Simulation summary

## cubic barium dichloride (#225), pressurized to 4 GPa
GGA-PBEsol results
effective mass of electrons: 0.83 m0

## InGaP₂ (#156), +2.4% uniaxial strain parallel to [0001]
GFN1-xTB (tight binding) results
strain energy per atom: 5.395 meV atom⁻¹
tension-positive uniaxial stress: 2.978 GPa

## B11 TiAu (P4/nmm)
GGA-PBEsol results
(ρλ)_ab: 11.23 10⁻¹⁶ Ω m²
c-axis resistivity–mean free path product: 26.00 10⁻¹⁶ Ω m²

## calcite calcium carbonate (#167), pressurized to 5 GPa
r²SCAN results
harmonic average of the effective mass of holes over crystal directions: 2.522 m0

## B1 strontium monosulfide, pressurized to 6 GPa
GGA-PBE results
average volume per atom: 25 Å3/atom
measured: SrS (Fm-3m) at ambient pressure: volume 27.27 Å³/atom (diffraction)

## LiPtIn₂ (#225)
PET-OMAD-S (machine-learned potential) results
Hill-averaged shear modulus GH: 27.57 GPa
Young's modulus (Voigt–Reuss–Hill average): 75.36 GPa
elastic tensor component C11: 105.6 GPa
elastic tensor component C12: 88.54 GPa
elastic tensor component C44: 57.12 GPa
Poisson's ratio (Voigt–Reuss–Hill average): 0.367

## alpha-elemental magnesium
GGA-PBEsol results
direction-averaged ρλ: 9.492 10⁻¹⁶ Ω m²
(ρλ)_ab: 9.809 10⁻¹⁶ Ω m²
c-axis resistivity–mean free path product: 8.917 10⁻¹⁶ Ω m²
Poisson's ratio (Voigt–Reuss–Hill average): 0.275
longitudinal acoustic velocity (polycrystalline average): 5.970 km s⁻¹
shear sound speed (polycrystalline): 3.324 km s⁻¹
measured: Poisson's ratio 0.28 (hcp, 298 K), longitudinal speed of sound 5.78 km/s (hcp), transverse speed of sound 3163 m/s, or 3.163 km/s (293 K)

## Pd₂AgSn (#187)
GGA-PBEsol results
remark: without LO-TO splitting
highest Γ-point phonon frequency: 207 1/cm

## burnt lime (CaO), uniaxial [111] strain of +1.6%, laterally clamped
GW (G0W0 from PBE) results
computed minimum direct energy gap: 6.369 eV
measured: unstrained CaO (Fm-3m): smallest direct gap 7.08 eV (assigned to Γ though others put the least direct gap at X, at an unstated temperature)

## PtCuAl₃ (#156)
PET-OMat-S (machine-learned potential) results
compression modulus: 122 GPa

## ruthenium monoaluminide (RuAl) (#194)
GGA-PBEsol results
remark: without LO-TO splitting
highest Γ-point phonon frequency: 371 1/cm

## aluminium orthophosphate (AlPO₄) (#82)
GGA-PBEsol results
formation energy from the elements: -2.6 eV atom⁻¹
measured: AlPO4 (phase not stated): formation enthalpy -1733.8 kJ/mol (single crystal, 298 K)

## wurtzite cadmium monosulfide (#186), pressurized to 4 GPa
TASK results
harmonic average of the effective mass of holes over crystal directions: 0.469 m0
measured: CdS (wurtzite, P63mc) at ambient pressure: hole mass 0.8 m_e

## AgCuTi₂ (#156), at the lattice parameters of AgCuAl₂
GGA-PBE results
N(E) within ~0.2 eV of EF: 0.819 states/eV per atom
mean Fermi speed: 2.052 10⁵ m/s

## TaNbMo2 (P2/m)
r²SCAN results
remark: without LO-TO splitting
highest Γ-point phonon frequency: 240 1/cm

## BeZnS₂ (#115), -0.5% uniaxial strain parallel to [100]
r²SCAN results
average volume per atom: 17 Å3/atom

## Ta3HfC4 (Pm-3m)
PET-MAD-S 1.6 (machine-learned potential) results
lowest Γ-point phonon frequency excluding acoustic modes (imaginary reported as negative): 90.57 1/cm

## NbRhCo₂ (#123)
MACE-MPA-0 (machine-learned potential) results
compression modulus: 247 GPa

## Mg₄H₃F₅ (#44)
GGA-PBEsol results
compression modulus: 78 GPa

## CsCl-type CaPd (Pm-3m)
GGA-PBEsol results
average volume per atom: 21 Å3/atom

## β-carborundum, (110) biaxial strain, ε = +3%
SCAN results
computed band gap: 1.5 eV
measured: unstrained SiC (3C, F-43m): band gap 2.4 eV (indirect)

## NiIn2 (I4/mcm)
MACE-MPA-0 (machine-learned potential) results
formation energy from the elements: -0.1 eV atom⁻¹

## titanium(III) nitride (TiN)
GGA-PBEsol results
N(E) within ~0.4 eV of EF: 0.405 states/eV per atom
Hill-averaged shear modulus GH: 205.9 GPa
Young's modulus (Voigt–Reuss–Hill average): 503.3 GPa
elastic tensor component C11: 664.7 GPa
elastic tensor component C12: 120.9 GPa
elastic tensor component C44: 170.7 GPa
measured: shear modulus 176.2 GPa, Young's modulus 350 GPa, C11 625 GPa (cubic), C12 165 GPa (cubic), C44 163 GPa (cubic)

## CsK2P (Fm-3m)
WC results
average volume per atom: 33 Å3/atom